Calculated properties

compound  space group  method  remark  volume [A^3/atom]  lab value
orthorhombic Cs2HgTe2  Pbam  PET-MAD-S 1.6 (machine-learned potential)  -  49  -
cubic ordered Si0.625Ge0.375  P-43m  DFT (LDA)  -  20  -
rhombohedral ordered GaP0.2As0.8  R3m  DFT (PBEsol)  -  22  -
hexagonal MnFe3  P-6m2  DFT (PBEsol)  -  10  -
hexagonal boron nitride  P-6m2  rev-vdW-DF2  -  9  BN (F-43m): volume = 5.91 Å³/atom (diffraction)
hexagonal tin diselenide  P6222  DFT (PBE)  -  43  SnSe2 (P-3m1): volume = 25.74 Å³/atom (diffraction)
orthorhombic antimony trisulfide  Pnma  PBE+D3(BJ)  -  23  volume = 24.36 Å³/atom (diffraction)
tetragonal Zn2SO  P-4m2  DFT (LDA)  -  15  -
NiAgAl2  R3m  EAM (force field)  doubtful: it relaxed to a cell whose proportions differ from the given one's by over 8%  16  -
cubic perovskite cesium cadmium fluoride  Pm-3m  PET-MAD-S 1.6 (machine-learned potential)  -  18  -
monoclinic TiNb5Cr2C4  Pm  PET-OMat-S (machine-learned potential)  -  13  -
tetragonal hafnium oxide  -  SevenNet-0 (machine-learned potential)  -  11  HfO2 (P21/c): volume = 11.53 Å³/atom (diffraction)
hexagonal NdMn6Si6  P6/mmm  DFT (PBE)  doubtful  13  -
BaHfSbBi  R3m  DFT (PBE)  -  33  -
wulfenite (lead molybdate)  I41/a  DFT (r2SCAN)  -  15  volume = 14.90 Å³/atom (diffraction)
monoclinic Si2GeN4  P21/m  PET-OMat-S+D3(BJ) (machine-learned potential)  -  11  -
orthorhombic Ti2TaNi2PdGe3  Amm2  DFT (PBE)  -  15  -
hexagonal NaBaP  P-62m  DFT (r2SCAN)  -  28  volume = 28.37 Å³/atom (diffraction)
TiS3  P21/m  DFT (LDA)  -  17  volume = 18.12 Å³/atom (293 K, diffraction)
tetragonal ordered Si0.5Ge0.5O2  P-421m  rigid-ion Morse (force field)  -  9  -
orthorhombic ordered Sn0.75Si0.25  Imm2  PET-MAD-S 1.6 (machine-learned potential)  -  31  -
AlN  F-43m  PET-OMat-S (machine-learned potential)  -  11  AlN (P63mc): volume = 10.43 Å³/atom (diffraction)
rock-salt aluminum arsenide  -  SCAN  -  18  AlAs (F-43m): volume = 22.67 Å³/atom (diffraction)
hcp copper  P63/mmc  DFT (PBEsol)  -  11  Cu (Fm-3m): volume = 11.58 Å³/atom (diffraction)
K5Cl3Br2  C2/m  DFT (r2SCAN)  -  33  -
tetragonal GaBP2  P-4m2  DFT (PBE)  -  16  -
trigonal Sn2GeSeTe2  P3m1  DFT (PBE)  -  30  -
triclinic Pt5Au3Ag2  P1  PET-OMat-S (machine-learned potential)  -  17  -
Ba4Zr2TiNbO12  I4/mmm  SevenNet-0 (machine-learned potential)  -  15  -
trigonal Mg2Zn2Cd2SSe5  P3m1  PET-OMAD-S (machine-learned potential)  -  25  -
tetragonal Ti2PdZn  P4mm  PET-OMat-S (machine-learned potential)  -  16  -
rhombohedral ScGaO3  R-3  DFT (PBEsol)  -  11  -